First-principles data

ZnCdTe2 (P3m1, trigonal), uniaxial [11-20] strain of -0.75%
functional: optB88-vdW
electron effective mass: 0.06 m_0

WMoS4, 2D slab
functional: revPBE
CBM depth below vacuum: 4.06 eV

NbWCo4 (F-43m, cubic)
functional: DFT (PBEsol)
length of lattice vector a: 6.585 Å
volumetric mass density: 11.92 g/cc
mean nearest-neighbour (NN) spacing: 2.458 Å
shortest Co nearest-neighbour distance: 2.322 Å
maximum distance from Co to its first-shell neighbors: 2.334 Å

CuO (P63/mmc, hexagonal), external pressure of 0.5 GPa
functional: DFT-LDA
remark: doubtful: it relaxed to a cell whose proportions differ from the given one's by over 8%
volume per atom: 11.1 Å3/atom
experimental value: CuO (C2/c) at ambient pressure: volume 10.11 Å³/atom (diffraction)

PtS2, 2D slab
functional: DFT (PBEsol)
CBM depth below vacuum: 4.55 eV

Ba6ZrSnO2 (P4/mmm, tetragonal), uniaxial [001] strain of +2%
functional: DFT (PBEsol)
D(E) averaged from about 0.2 eV below to about 0.2 eV above E_F: 1.187 states/eV per atom

anti-CdCl2-type Cs2O, (0001) in-plane biaxial strain of -1.2%
functional: MS2
electron effective mass: 0.41 m_0

Ge2ZrSnO6 (R3m), at 6 GPa
functional: DFT-LDA
volume per atom: 12.9 Å3/atom

SnGe6C (P3m1, trigonal), uniaxial [0001] strain of +2%
functional: r2SCAN meta-GGA
length of lattice vector a: 3.886 Å
lattice constant c: 13.11 Å
volumetric mass density: 5.488 g/cc
mean nearest-neighbour (NN) spacing: 2.309 Å
shortest Ge nearest-neighbour distance: 2.015 Å
maximum distance from Ge to its first-shell neighbors: 2.712 Å

CaH2O2, 2D slab, lattice fixed to that of CdH2O2
functional: DFT (PBEsol)
CBM depth below vacuum: 1.10 eV

Zr3Mo2AlN6 (P3m1, trigonal), uniaxial [0001] strain of -3%
functional: DFT (PBEsol)
D(E) averaged from about 0.4 eV below to about 0.4 eV above E_F: 0.376 states/eV per atom
σ_uniaxial (tensile > 0): -17.32 GPa

MnCo (Pm-3m, cubic), (111) in-plane biaxial strain of -3%
functional: DFT-LDA
volume per atom: 10.4 Å3/atom

PbZnO2 (P4/nmm, tetragonal), +3% biaxial strain in (001), no Poisson relaxation
functional: DFT (PBEsol)
remark: doubtful: the gap is so narrow that the bands may be inverted
hole effective mass (harmonic mean over directions): 0.777 m_0

cubic perovskite CaZrO3
functional: DFT (PBE)
lowest optical phonon frequency at Γ (imaginary shown as negative): -171.5 cm-1
average high-frequency dielectric constant: 4.644
long-wavelength refractive index n_∞ averaged over polarisation directions: 2.155
signed birefringence (n_ε − n_ω): 0.000
experimental value: CaZrO3 (orthorhombic perovskite, Pnma): refractive index 2.06 (at 589 nm, greatest principal value)

Hf3Zr2C2N3 (R3m, rhombohedral), (0001) in-plane biaxial strain of +0.8%
functional: PW91
calculated bandgap: 0.00 eV

Au3Ag4In5 (Cm, monoclinic), (010) in-plane biaxial strain of -2.25%
functional: optB88-vdW
volume per atom: 20.6 Å3/atom

Sn2WO5 (C2/m, monoclinic), lattice fixed to that of Pb2WO5
functional: HSE06@PBE
calculated minimum direct band gap: 3.710 eV

CsCl-type TiAu
functional: SevenNet-0 (machine-learned potential)
volume per atom: 17.6 Å3/atom
experimental value: volume 17.23 Å³/atom (diffraction)

PbSiPAs (R3m, rhombohedral)
functional: DFT-LDA
volume per atom: 22.5 Å3/atom

RuIrGeSi (P4mm, tetragonal)
functional: r2SCAN meta-GGA
volume per atom: 13.5 Å3/atom

orthorhombic perovskite LaMnO3, (001) in-plane biaxial strain of +1.6%
functional: DFT (PBEsol)
volume per atom: 11.9 Å3/atom
experimental value: unstrained LaMnO3 (Pnma): volume 12.24 Å³/atom (diffraction)

ZrTiN (Pmn21, orthorhombic)
functional: PET-OMAD-S (machine-learned potential)
bulk modulus B_0: 181 GPa

Au2NiAg (F-43m)
functional: PET-OMat-S (machine-learned potential)
remark: doubtful: the cell is unstable against strain in DFT
c11: 118.8 GPa
c12: 139.8 GPa
c44: 55.10 GPa

TaW2 (Fmmm), -1.2% uniaxial strain along [001]
functional: EAM (force field)
volume per atom: 16.4 Å3/atom